Computed values

With PET-OMAD-S (machine-learned potential), we obtain for ZnHgSSe (P3m1) a cell volume per atom of 24 A^3/atom.
Calculations on Pb2ZrSnO6 (R3m) with DFT-LDA yield a cell volume per atom of 14 A^3/atom.
With PET-OMAD-S+D3(BJ) (machine-learned potential), we obtain for Al4TeSeS2 (P3m1) (at 1.5 GPa) a cell volume per atom of 22 A^3/atom.
Calculations on CsRbW4O12 (F-43m) with DFT-LDA yield a cell volume per atom of 15 A^3/atom.
Calculations on InZnH3 (Pm-3m) with r2SCAN meta-GGA yield a cell volume per atom of 11 A^3/atom.
Calculations on Al3As2Sb (I-4m2) (+0.75% uniaxial strain along [001]) with DFT (PBE) yield a cell volume per atom of 26 A^3/atom.
With SevenNet-0 (machine-learned potential), we obtain for SnSiO4 (Cc) (uniaxial strain ε = -1.5% along [100]) a cell volume per atom of 22 A^3/atom.
With GFN1-xTB (tight binding), we obtain for 14H-SiC (P3m1) (at 2.5 GPa) a cell volume per atom of 11 A^3/atom. Measurements on SiC (P3m1) at ambient pressure find a volume of 10.35 Å³/atom (diffraction).
With PET-OMat-S (machine-learned potential), we obtain for SrCaZrTiO6 (P4/n) a cell volume per atom of 13 A^3/atom.
Calculations on LuScSi2O7 (C2) (+3% biaxial strain in the (001) plane) with MACE-MPA-0 (machine-learned potential) yield a cell volume per atom of 13 A^3/atom.
With DFT (PBEsol), we obtain for Zn4VN4 (P-43m) (pressurized to 10 GPa) a cell volume per atom of 11 A^3/atom.
With DFT (PBE), we obtain for K6Si2O7 (P2_1/c) (under biaxial strain of +4.5% in the (100) plane) a cell volume per atom of 19 A^3/atom. Measurements on unstrained K6Si2O7 (P21/c) find a volume of 17.05 Å³/atom (diffraction).
With PET-MAD-S 1.6 (machine-learned potential), we obtain for Cs2AuAsF6 (Fm-3m) a cell volume per atom of 19 A^3/atom.
Calculations on Mo2NbN3 (P-6) with DFT (PBEsol) yield a cell volume per atom of 11 A^3/atom.
Calculations on TiNbRu4Al2 (P4/mmm) (+2% biaxial strain in the (001) plane) with vdW-DF yield a cell volume per atom of 15 A^3/atom.
With PBE+D3(BJ), we obtain for W2SSe3 (P-3m1) a cell volume per atom of 19 A^3/atom.